formula & space group & system & theory & result & expt. \\
\hline
Si4C & C2/m & at 9 GPa & PBEsol & cell parameter a 11.49 Å; cell parameter along the b axis 3.472 Å; cell parameter along the c axis 8.555 Å; ρ$_{calc}$ 2.768 g/cm³; average nearest-neighbor distance ⟨d$_{NN}$⟩ 2.024 Å; shortest C nearest-neighbour distance 1.858 Å & - \\
tetragonal Au$_{2}$Mn & I4/mmm & - & PBEsol & cell parameter a 3.339 Å; cell parameter along the c axis 8.651 Å; ρ$_{calc}$ 15.46 g/cm³; average nearest-neighbor distance ⟨d$_{NN}$⟩ 2.740 Å; shortest Au nearest-neighbour distance 2.740 Å; largest Au–ligand distance in the first coordination shell 2.936 Å & a = 3.37 Å, density 15.33 g/cm³ (body-centred tetragonal, powder, Debye-Scherrer X-ray diffraction) \\